{"formula": "tetragonal SnAg2SrSi", "sg": "I4mm", "xc": "DFT-LDA", "mean atomic volume [Å³/atom]": 21}
{"formula": "trigonal Zn2NaCsSb2", "sg": "P-3m1", "xc": "SevenNet-l3i5 (machine-learned potential)", "mean atomic volume [Å³/atom]": 31}
{"formula": "tetragonal Ga2ZnSc3", "sg": "P4/mmm", "xc": "PET-OMat-S (machine-learned potential)", "mean atomic volume [Å³/atom]": 19}
{"formula": "Te", "sg": "Pm-3m", "experiment": "Te (P3121): volume = 33.99 Å³/atom (diffraction)", "xc": "PET-OMAD-S (machine-learned potential)", "mean atomic volume [Å³/atom]": 31}
{"formula": "cubic CrMoV2", "sg": "Fm-3m", "case": "ε_[110] = +1.5%, uniaxial", "xc": "DFT (PBEsol)", "mean atomic volume [Å³/atom]": 13}
{"formula": "RuAl2", "sg": "Fddd", "case": "at 3 GPa", "xc": "DFT-LDA", "mean atomic volume [Å³/atom]": 13}
{"formula": "Mg4ZnO5", "sg": "I4/mmm", "xc": "r2SCAN meta-GGA", "mean atomic volume [Å³/atom]": 9}
{"formula": "trigonal ZnLiNaO2", "sg": "P3m1", "xc": "DFT (PBEsol)", "mean atomic volume [Å³/atom]": 11}
{"formula": "La2Ni", "sg": "I4/mcm", "xc": "vdW-DF-cx", "mean atomic volume [Å³/atom]": 25}
{"formula": "rhombohedral Zn3Be2SSe4", "sg": "R3m", "xc": "HSE06 hybrid DFT", "mean atomic volume [Å³/atom]": 20}
{"formula": "orthorhombic AlGa2BP4", "sg": "Amm2", "xc": "MACE-MPA-0 (machine-learned potential)", "mean atomic volume [Å³/atom]": 19}
{"formula": "tetragonal Al5PtIr4", "sg": "P4/mmm", "xc": "DFT (PBEsol)", "mean atomic volume [Å³/atom]": 14}
{"formula": "tetragonal yttrium disilicide", "case": "under biaxial strain of +1.5% in the (001) plane", "experiment": "unstrained YSi2 (P6/mmm): volume = 17.71 Å³/atom (diffraction)", "xc": "HSE06 hybrid DFT", "mean atomic volume [Å³/atom]": 19}
{"formula": "InGaTe2", "sg": "P3m1", "case": "-2.4% biaxial strain in the (0001) plane", "xc": "rVV10", "mean atomic volume [Å³/atom]": 33}
{"formula": "monoclinic Al2In2N3Sb", "sg": "Pm", "xc": "DFT (PBEsol)", "mean atomic volume [Å³/atom]": 17}
{"formula": "tetragonal Al3Ni2Ru", "sg": "P4/mmm", "xc": "HSE06 hybrid DFT", "mean atomic volume [Å³/atom]": 12}